r2SCAN+rVV10 predicts that Sn3SiGe4 (space group P3m1) has a theoretical band gap E$_g$ of 0.00 eV. GGA-PBEsol predicts that half-Heusler ZrCoSb has a direction-averaged hole mass m$_h$ (harmonic mean) of 1.225 m₀. PBE+U predicts that Ba$_3$ScNiO$_6$ (space group R$\bar{3}$c) has a cell length a of 10.27 Å and a lattice constant c of 11.20 Å. GGA-PBE predicts that SbFeS$_3$ (space group R3c) has a net spin moment of 0.00 Bohr magnetons per atom. GW (G0W0@PBE) gives ordered GaTe$_{0.25}$Se$_{0.75}$ (space group P3m1) ((0001) plane strained biaxially by -3%) a theoretical band gap E$_g$ of 1.00 eV. r2SCAN+D3(BJ) predicts that Hf$_2$Mo$_2$S$_3$Te$_5$ (space group Pm) has an average volume per atom of 25.1 Å³ per atom. In the lab, Lu2O3 (Ia-3) shows a Young's modulus of 204 GPa. In the lab, Lu2O3 (Mn2O3 type, Ia-3) shows a shear modulus of 69.31 GPa (polycrystal, 293 K, 96% dense, resonance). GGA-PBEsol gives A-type Lu$_2$O$_3$ an isotropic shear modulus μ (Hill approximation) of 49.35 GPa, a Hill Young's modulus E$_H$ of 134.5 GPa, a second-order elastic constant C$_{11}$ of 272.2 GPa, a second-order elastic constant C$_{12}$ of 156.9 GPa and a second-order elastic constant C$_{13}$ of 111.0 GPa. Experimentally, unstrained SiC (3C, F-43m) has a smallest direct gap of 6.0 eV (298 K). HSE gives SiC (space group P$\bar{6}$m2) (+1% [1$\bar{1}$00] uniaxial strain) a theoretical E$_g$^dir of 2.690 eV. As measured, FeSe (Cmme) has a = 5.309, b = 5.331, c = 5.487 Å (50 K, neutron powder diffraction, on the paper's own axes). As measured, FeSe (P4/nmm) at ambient pressure has a density of 6.7 g/cm³ (300 K). rev-vdW-DF2 predicts that FeSe (space group Cmme) (under 1 GPa) has a cell length a of 5.063 Å, a b lattice parameter of 5.159 Å, a lattice constant c of 5.464 Å, a ρ of 6.275 g/cm³, an average nearest-neighbour interatomic distance of 2.325 Å and a distance from iron to the closest atom in its first coordination shell of 2.325 Å. r²SCAN predicts that SnPb$_2$SeTe$_2$ (space group P$\bar{3}$m1) has a ρ of 7.460 g/cm³, an average nearest-neighbour interatomic distance of 3.145 Å, a cell length a of 4.499 Å, a lattice constant c of 11.01 Å and an average Pb-site bond length (6 nearest neighbors) of 3.183 Å. GGA-PBE gives Sn$_2$GeSiO$_6$ (space group R3) an electron effective mass m* of 0.88 m₀. DFT-LDA gives ordered MoSe$_{0.75}$Te$_{1.25}$ (space group P3m1) (remark: doubtful: the gap is so narrow that the bands may be crossed or inverted) a theoretical band gap E$_g$ of 0.03 eV.